Crystal, Symmetry, Case, lab value, Method, Remark, Result
ZnAl, Fd-3m, -, -, DFT-PBEsol, -, computed band gap Eg 0.00 eV
PbC, R-3m, -, -, DFT-r2SCAN, -, density of electronic states g(E) within roughly 0.2 eV on either side of the Fermi level 0.328 states/eV per atom; average Fermi velocity 7.965 10⁵ m/s
CuCoPtNi, Pmmm, -, -, DFT-PBEsol, doubtful: it includes the strain energy of another functional's geometry, ΔHf 0.02 eV per atom
GaAl3O6, R-3, -1% biaxial strain in the (0001) plane, "GaAl3O6 (alloy, R-3c): band gap = 7.88 eV (film, XPS energy-loss onset)", PBE0@PBE, -, computed lowest direct bandgap 7.268 eV
In5P3As2, I-4m2, -, -, DFT (LDA), -, ΔHf -0.21 eV per atom
EuMnBi2, P4/nmm, keeping the CaMnBi2 lattice, -, DFT-PBEsol, doubtful, density of electronic states g(E) within roughly 0.2 eV on either side of the Fermi level 1.063 states/eV per atom; spin polarization near the Fermi level 56.51 %
BaNi2Ge2, I4/mmm, -, -, PET-OMat-S (machine-learned potential), -, atomic volume 20.6 A^3/atom
W3MoGeSi7, Pmm2, -, -, PET-MAD-S 1.6 (machine-learned potential), without LO-TO splitting, highest phonon wavenumber at q = 0 (without LO–TO splitting) 451 cm-1
NaBiSSe, I4_1md, -1% biaxial strain parallel to (110), -, PET-OMAD-S+D3(BJ) (machine-learned potential), -, strain energy 1.261 meV atom⁻¹; mean in-plane stress σ∥ (positive = tensile) -0.893 GPa
HfNbCSi, R3m, -, -, PET-OMAD-S (machine-learned potential), -, isotropic shear modulus μ (Hill approximation) 57.18 GPa; isotropic Young's modulus in the Voigt–Reuss–Hill (VRH) scheme 154.1 GPa; elastic constant C11 257.4 GPa; elastic constant C12 111.7 GPa; elastic constant C13 127.3 GPa; elastic constant C33 269.9 GPa
Sr2SnTiO6, P4/mmm, -, -, rigid-ion Morse (force field), -, atomic volume 12.8 A^3/atom
MnWO4, P2/c, +3% biaxial strain parallel to (100), unstrained MnWO4 (P2/c): volume = 11.58 Å³/atom (diffraction), DFT-PBEsol, -, atomic volume 11.6 A^3/atom
Ag4CuAl5, P-6m2, +2.25% [11-20]/[0001] shear strain, -, DFT-PBEsol, -, density of electronic states g(E) within roughly 0.2 eV on either side of the Fermi level 0.261 states/eV per atom; strain energy 1.048 meV atom⁻¹; τ_shear 0.927 GPa
GeSi5N8, Pm, -3% biaxial strain in the (010) plane, -, rev-vdW-DF2, -, hole effective mass (harmonic mean over directions) 0.976 m_0
Rb2PtS2, Immm, -1.5% biaxial strain in the (001) plane, -, DFT-PBE, -, strain energy 3.942 meV atom⁻¹; mean in-plane stress σ∥ (positive = tensile) -1.481 GPa
Na4AuCuP2, C2/m, +3% biaxial strain parallel to (100), -, DFT-PBE, -, average electron effective mass 0.20 m_0